First-principles data

formula & space group & system & method & result & expt. \\
\hline
tetragonal ScGaAlN3 & I4mm & uniaxial [001] strain of -0.8% & r2SCAN meta-GGA & lattice parameter a 3.064 Å; c-axis lattice parameter 12.55 Å; theoretical density 5.179 g cm⁻³; ⟨dNN⟩ 2.018 Å; minimum first-shell distance around Ga 1.987 Å; distance from Ga to its farthest first-shell neighbor 2.199 Å & - \\
rhombohedral LaFClI & R3m & - & HSE06+D3 & lattice parameter a 4.225 Å; c-axis lattice parameter 22.00 Å; theoretical density 4.691 g cm⁻³; ⟨dNN⟩ 2.793 Å; minimum first-shell distance around Cl 2.969 Å; distance from Cl to its farthest first-shell neighbor 2.975 Å & - \\
orthorhombic AlInSbBi & Pmm2 & - & r2SCAN meta-GGA & lattice parameter a 4.551 Å; lattice parameter b 4.581 Å; c-axis lattice parameter 6.466 Å; theoretical density 5.821 g cm⁻³; ⟨dNN⟩ 2.755 Å; minimum first-shell distance around Al 2.710 Å & - \\
trigonal Ti4ZrS5Se5 & P3m1 & - & r2SCAN+rVV10 & lattice parameter a 3.533 Å; c-axis lattice parameter 29.67 Å; theoretical density 4.337 g cm⁻³; ⟨dNN⟩ 2.502 Å & - \\
FeRu3Ga12 & Amm2 & +1.2% biaxial strain in the (001) plane & HSE06 hybrid DFT & lattice parameter a 6.725 Å; lattice parameter b 9.144 Å; c-axis lattice parameter 9.002 Å; theoretical density 7.174 g cm⁻³; ⟨dNN⟩ 2.427 Å; minimum first-shell distance around Ru 2.397 Å & - \\
rhombohedral GaAlNP & R3m & -0.5% isotropic strain within the (0001) plane & r2SCAN meta-GGA & lattice parameter a 3.502 Å; c-axis lattice parameter 17.39 Å; theoretical density 3.822 g cm⁻³; ⟨dNN⟩ 2.030 Å; minimum first-shell distance around Ga 2.108 Å; distance from Ga to its farthest first-shell neighbor 2.322 Å & - \\
6H-SiC & - & at a pressure of 2.5 GPa & r2SCAN meta-GGA & lattice parameter a 3.067 Å; c-axis lattice parameter 15.05 Å; theoretical density 3.260 g cm⁻³; ⟨dNN⟩ 1.878 Å; minimum first-shell distance around Si 1.877 Å; distance from Si to its farthest first-shell neighbor 1.886 Å & SiC (6H, P63mc) at ambient pressure: density = 3210 kg/m³ (300 K); SiC (moissanite, P63mc) at ambient pressure: a = 3.08, c = 15.07 Å (6 formula units per cell) \\
tetragonal ScAl4As5 & I-4 & - & HSE06 hybrid DFT & lattice parameter a 9.111 Å; c-axis lattice parameter 5.790 Å; theoretical density 3.645 g cm⁻³; ⟨dNN⟩ 2.480 Å & - \\
rhombohedral Lu2BiSbO6 & R3 & - & GGA-PBEsol & lattice parameter a 5.964 Å; c-axis lattice parameter 14.93 Å; theoretical density 8.412 g cm⁻³; ⟨dNN⟩ 2.113 Å; minimum first-shell distance around Sb 2.064 Å; distance from Sb to its farthest first-shell neighbor 2.064 Å & - \\
Sr2CdCl6 & P-31m & at 1.5 GPa & HSE06+D3 & lattice parameter a 7.223 Å; c-axis lattice parameter 5.564 Å; theoretical density 3.305 g cm⁻³; ⟨dNN⟩ 2.704 Å; average distance from the Cl site to its 3 nearest neighbors 2.795 Å & - \\
monoclinic Sr2AuBiO6 & C2/m & +1.6% isotropic strain within the (010) plane & r2SCAN meta-GGA & lattice parameter a 11.55 Å; lattice parameter b 5.504 Å; c-axis lattice parameter 5.237 Å; theoretical density 7.306 g cm⁻³; ⟨dNN⟩ 2.104 Å; minimum first-shell distance around Bi 2.050 Å & - \\
ilmenite-type ZnSiO3 & R-3 & - & r2SCAN meta-GGA & lattice parameter a 4.748 Å; c-axis lattice parameter 13.77 Å; theoretical density 5.242 g cm⁻³; ⟨dNN⟩ 1.811 Å; minimum first-shell distance around Si 1.771 Å; distance from Si to its farthest first-shell neighbor 1.811 Å & a = 4.746, c = 13.757 Å (ilmenite), density = 5.253 g/cm³ (ilmenite, X-ray density, powder X-ray diffraction) \\
GeSi8C & R3m & at 16 GPa & r2SCAN meta-GGA & lattice parameter a 3.557 Å; c-axis lattice parameter 44.48 Å; theoretical density 3.160 g cm⁻³; ⟨dNN⟩ 2.144 Å; minimum first-shell distance around C 1.868 Å; distance from C to its farthest first-shell neighbor 1.868 Å & - \\
VRu2Zn & P4/mmm & - & r2SCAN meta-GGA & lattice parameter a 2.988 Å; c-axis lattice parameter 5.956 Å; theoretical density 9.941 g cm⁻³; ⟨dNN⟩ 2.572 Å; minimum first-shell distance around Zn 2.612 Å; distance from Zn to its farthest first-shell neighbor 2.612 Å & - \\
α-quartz GeO2 & P3121 & - & HSE06 hybrid DFT & lattice parameter a 5.065 Å; c-axis lattice parameter 5.700 Å; theoretical density 4.117 g cm⁻³; ⟨dNN⟩ 1.739 Å; average distance from O to its 2 nearest neighbors 1.741 Å & a = 4.987, c = 5.652 Å (alpha-quartz type, 300 K, diffraction), density = 4.2797 g/cm³ (quartz form, X-ray) \\
monoclinic WAlO4 & C2/m & +2% isotropic strain within the (001) plane & HSE06 hybrid DFT & lattice parameter a 9.278 Å; lattice parameter b 5.821 Å; c-axis lattice parameter 4.467 Å; theoretical density 7.572 g cm⁻³; ⟨dNN⟩ 1.904 Å; minimum first-shell distance around O 1.893 Å & WAlO4 (C2/m): a = 9.069, b = 5.705, c = 4.541 Å (X-ray diffraction, on the paper's own axes); unstrained WAlO4 (C2/m): density = 7.69 g/cm³ (single crystal) \\